Simulation summary

Experiment gives S (R-3) at ambient pressure a highest zone-centre phonon of 471 cm⁻¹ (183 K, Raman). We ran r2SCAN+D3(BJ) on rhombohedral S [R-3] (at 0.5 GPa) (remark: without LO-TO splitting) and found that its highest-frequency Γ mode without LO–TO splitting is 473 1/cm.